NiTiAs (P6$_3$mc) by r2SCAN => modulus of elasticity in shear 68 GPa, elastic modulus 176 GPa
RhGdS$_2$ (P4/mmm) by the learned potential PET-OMATPES => ΔE$_{MLIP}$ (lowest alternative structure found minus the crystal, both MLIP-relaxed only) -165 meV/atom
Ru$_4$SrO$_8$ (I4/m) by r2SCAN => net magnetization 0.10 Bohr magnetons per atom
InIrTaLi (F$\bar{4}$3m) by PBE => average volume per atom 16.1 Å^3/atom
ScMoC2 (P63/mmc), no spin by r2SCAN => mass density 5.93 g cm⁻³, cohesive energy per atom 6.53 eV per atom, DOS at the Fermi level 0.36 per eV per atom
ZnSc$_2$Ge (Fm$\bar{3}$m) by r2SCAN => mass density 5.18 g cm⁻³, energy above the lowest-energy combination of other phases 181 meV/atom, cohesive energy per atom 3.90 eV per atom, DOS at the Fermi level 0.53 per eV per atom
platinum dibismuthide (P31m) by r2SCAN => average volume per atom 26.8 Å^3/atom [experimental value: PtBi2 (Pa-3): volume 25.08 Å³/atom (diffraction)]
SiPN$_3$ (Cc) by DD-RSH-CAM => calculated band gap 6.97 eV
CsCd4As3 (R-3m) by HSE06 => calculated band gap 0.08 eV
Cs5AuSn4 (P4/n) by r2SCAN => net magnetization 0.00 Bohr magnetons per atom
Bi$_2$AuLi$_5$ (I$\bar{4}$2d) by r2SCAN+rVV10 => E$_{form}$ -0.52 eV per atom
ScFe4Be8 (I4/mmm) by r2SCAN => average volume per atom 10.5 Å^3/atom